DFT results

SiGe7 (P-4m2) / PBEsol (remark: without LO-TO splitting) / highest zone-center phonon frequency: 387 cm⁻¹
Ru2SrO6 (P-31m), (10-10) in-plane biaxial strain of +1.6%, no out-of-plane cell relaxation / PET-MAD-S 1.6 (machine-learned potential) (remark: without LO-TO splitting) / highest zone-center phonon frequency: 647 cm⁻¹ [observed: unstrained Ru2SrO6 (layered hexagonal, Ru honeycomb, P-31m): highest zone-centre phonon 632.5 cm⁻¹ (powder, 300 K, polarized Raman)]
HgYCsBr6 (P312), at 1 GPa / r2SCAN (remark: without LO-TO splitting) / highest zone-center phonon frequency: 202 cm⁻¹
Fr2CuF5 (P4/mmm) / r2SCAN (remark: without LO-TO splitting) / highest zone-center phonon frequency: 496 cm⁻¹
cesium hexabromotungstate(V) (R-3m), +4.5% (0001) biaxial strain / LDA (remark: without LO-TO splitting) / highest zone-center phonon frequency: 238 cm⁻¹
InAgPdPt (Pmmm) / HSE06 (remark: without LO-TO splitting) / highest zone-center phonon frequency: 187 cm⁻¹
W2HfN (P4/nmm) / MACE-MPA-0 (machine-learned potential) (remark: without LO-TO splitting) / highest zone-center phonon frequency: 583 cm⁻¹
AlNiPdBa (R3m) / HSE06 (remark: without LO-TO splitting) / highest zone-center phonon frequency: 290 cm⁻¹
Heusler AlRu2Nb, uniaxial [001] strain of +1.6% / SevenNet-0 (machine-learned potential) (remark: without LO-TO splitting) / highest zone-center phonon frequency: 261 cm⁻¹
Sn2HfGeO8 (Cmmm) / PBEsol (remark: without LO-TO splitting) / highest zone-center phonon frequency: 778 cm⁻¹
magnesium ditantalate (Imm2) / PBEsol (remark: without LO-TO splitting) / highest zone-center phonon frequency: 924 cm⁻¹
Ti6Mn3Al2Tl (Cmmm) / r2SCAN (remark: without LO-TO splitting) / highest zone-center phonon frequency: 347 cm⁻¹
FeW5 (P4/mmm) / HSE06 (remark: without LO-TO splitting) / highest zone-center phonon frequency: 273 cm⁻¹
Zn7S5SeTe (R3m) / MACE-MPA-0 (machine-learned potential) (remark: without LO-TO splitting) / highest zone-center phonon frequency: 261 cm⁻¹
B1 magnesium telluride, +3% (111) biaxial strain / PBEsol (remark: without LO-TO splitting) / highest zone-center phonon frequency: 135 cm⁻¹ [observed: unstrained MgTe (phase not stated): zone-centre TO phonon 235 cm⁻¹ (300 K, Raman spectroscopy)]
Cu2Y2Zn2As3P (Cm), -1% (001) biaxial strain / PBEsol (remark: without LO-TO splitting) / highest zone-center phonon frequency: 295 cm⁻¹
Pb2CsFrF6 (Fm-3m), -1.6% (111) biaxial strain / B3LYP (remark: without LO-TO splitting) / highest zone-center phonon frequency: 412 cm⁻¹
ZnMg3O4 (P-6m2) / PBEsol (remark: without LO-TO splitting) / highest zone-center phonon frequency: 573 cm⁻¹
Ga6Ir2CeLa (Amm2), +1% (001) biaxial strain / MACE-MPA-0 (machine-learned potential) (remark: without LO-TO splitting) / highest zone-center phonon frequency: 240 cm⁻¹
Ti4B2PSe (P-6m2) / PBEsol (remark: without LO-TO splitting) / highest zone-center phonon frequency: 581 cm⁻¹
AlZn2AuTe4 (I-42m) / r2SCAN (remark: without LO-TO splitting) / highest zone-center phonon frequency: 312 cm⁻¹
RhPdSc2 (P4/mmm) / HSE06 (remark: without LO-TO splitting) / highest zone-center phonon frequency: 291 cm⁻¹
Be4NaSb3 (R-3m) / PBEsol (remark: without LO-TO splitting) / highest zone-center phonon frequency: 513 cm⁻¹
Li2K2SeTe (P4mm), uniaxial [110] strain of +1.2% / HISS (remark: without LO-TO splitting) / highest zone-center phonon frequency: 352 cm⁻¹
anatase titanium(IV) oxide (I4_1/amd) / HSE06+D3(BJ) (remark: without LO-TO splitting) / highest zone-center phonon frequency: 656 cm⁻¹ [observed: highest zone-centre phonon 639 cm⁻¹ (anatase, powder, Raman)]
KScTe2 (P-3m1) / vdW-DF2 (remark: without LO-TO splitting) / highest zone-center phonon frequency: 216 cm⁻¹
TiTe2 (Fd-3m) / vdW-DF2 (remark: without LO-TO splitting) / highest zone-center phonon frequency: 215 cm⁻¹
wurtzite InN (P63mc) / LDA (remark: without LO-TO splitting) / highest zone-center phonon frequency: 578 cm⁻¹ [observed: InN (F-43m): highest zone-centre phonon 457 cm⁻¹ (film, Raman scattering)]
ZrInF5 (Imm2) / SevenNet-0 (machine-learned potential) (remark: doubtful; without LO-TO splitting) / highest zone-center phonon frequency: 566 cm⁻¹
zinc monoxide (P6_3/m) / r2SCAN (remark: without LO-TO splitting) / highest zone-center phonon frequency: 646 cm⁻¹ [observed: ZnO (P63mc): highest zone-centre phonon 552 cm⁻¹ (the silent B1 mode, at 10 K, by inelastic neutron scattering, on a single crystal)]
Al5AgPd4 (P4/mmm) / PBEsol (remark: without LO-TO splitting) / highest zone-center phonon frequency: 328 cm⁻¹
PbSnCu4Se6 (Cm) / PBEsol (remark: without LO-TO splitting) / highest zone-center phonon frequency: 217 cm⁻¹